DFT results

Al27As18Cu8LiSe18 in P-4m2 / r2SCANh / formation energy -0.8 eV per atom
calcium hafnate (CaHfO3) in R3c / HSE / volume 13 Å³ per atom
Na2BiO3 in C2/c / r²SCAN / bulk modulus 79 GPa
LaMnO6SbSr in P2_1 / r2SCAN+U / volume 13 Å³ per atom
GaS2Sc4 (023) in Cmcm / r2SCAN+rVV10 / surface energy 1.3 J/m²
La16O16OsS8Se3 in Cm / r²SCAN / calculated band gap 1.0 eV
half-Heusler PdSbY / r²SCAN / calculated least direct gap 1.12 eV
Fe3Ir2 in C2/m, dilute solid solution of gallium / r²SCAN / heat of solution of Ga -0.56 eV / heat of solution of Ga at saturation 0.19 eV / change of volume by one atom of Ga 2.1 Å³
Cu2LiP2Tb (0001) in P-3m1 / r²SCAN / adsorption energy of whole NH3 in r2SCAN -0.71 eV
Pd2Te in Cmc2_1 / r²SCAN / shear modulus 22 GPa / Young's modulus 61 GPa
Ta4GaSi in P4/mcc / r²SCAN / elongation of the equilibrium shape 1 / flatness of the equilibrium shape 1.1 / share of the equilibrium shape on its main form of face 40.8 % / mean surface energy of the equilibrium shape 2.66 J/m² / formation energy of a 5 nm particle -0.131 eV per atom / sphericity of the equilibrium shape 0.97
chalcopyrite AgAlS2 in I-42d / r2SCAN+rVV10 / formation energy -0.9 eV per atom
InSb2Se3 in P-3m1 / HSE (remark: without spin-orbit coupling) / calculated band gap 0.0 eV
Al4C5Hf2 in R-3m / r²SCAN / volume 12 Å³ per atom
ZrMnAs in Pnma / r2SCAN+rVV10 / bulk modulus 118 GPa
GdHfN2 in R-3m / r²SCAN / shear modulus 153 GPa / Young's modulus 372 GPa
NNiSr in P4_2/mmc / r²SCAN / volume 17 Å³ per atom
YAP (yttrium orthoaluminate), (120) face / GGA-PBEsol / surface energy 1.8 J/m²
RuSc2 in Fd-3m / GGA-PBEsol / bulk modulus 110 GPa
In3La in Pm-3m / r²SCAN / formation energy -0.6 eV per atom [experiment: formation enthalpy -49.94 kcal/mol (AuCu3 type, 298 K, DTA)]
ordered SrZr0.75Ti0.25O3 (1-10) in P-1 / r²SCAN / surface energy 1.2 J/m²
B2BaNa4O30Si10Ti2 in P-1 / r²SCAN / volume 12 Å³ per atom
A15 Mo3Pt in Pm-3n / r²SCAN / volume 15 Å³ per atom [experiment: volume 15.50 Å³/atom (diffraction)]
IrMn5 in Cmmm / r²SCAN / density 9.20 g/cm³ / energy above competing phases 12 meV/atom / cohesive energy 4.11 eV/atom / states at Fermi level 0.40 per eV per atom